Compound & Space group & Case & measured & Functional & Remark & Ionization energy [eV] \\
\hline
rhombohedral Ga₃B₂NP₄(112̄0) surface & R3m & 6.9-Å-thick slab & - & WC & - & 5.25 \\
orthorhombic antimony selenide & - & two-dimensional (2D) nanosheet, 2 layers thick & Sb2Se3 (orthorhombic, Pbnm setting, Pnma): ionisation energy = 5.13 eV ((100) face, XPS valence band edge and secondary electron cut-off) & DFT-LDA & - & 5.31 \\
orthorhombic gadolinium sesquisulfide(001) surface & Pnma & 7.5-Å-thick slab & - & HSE12 & - & 7.64 \\
monoclinic KLiZnTe₂(100) surface & C2/m & 12.0-Å-thick slab & - & r2SCAN meta-GGA & - & 4.39 \\
orthorhombic FrNa₂P(100) surface & Pmmn & 5.0-Å-thick slab & - & r2SCAN+D4 & - & 2.26 \\
orthorhombic CsTlCu₂Cl₄(100) surface & I222 & 18.4-Å-thick slab & - & DFT-LDA & - & 5.45 \\
hexagonal RbCaCO₃F(112̄0) surface & P6̄m2 & 7.7-Å-thick slab & - & GAM & - & 5.33 \\
ZnPS₃ & - & neutral vacancy on the sulfur sublattice (site 2 of 3) in a sheet, simulation box of 30 atoms & - & mBEEF & doubtful & 6.93 \\
monoclinic Ga₅P₄Sb(010) surface & Cm & 7.9-Å-thick slab & - & HSE12 & - & 5.76 \\
germanium ditelluride & - & (001) surface slab, thickness ~12 Å, S replacing the outermost Te atoms & - & r2SCAN meta-GGA & - & 5.40 \\
cubic barium hexafluorosilicate(001) surface & Fm3̄m & 12.8-Å-thick slab & - & optB88-vdW & - & 8.31 \\
tetragonal In₂GaAs₂Sb(100) surface & I4̄m2 & 4.3-Å-thick slab & - & DFT (PBEsol) & - & 4.73 \\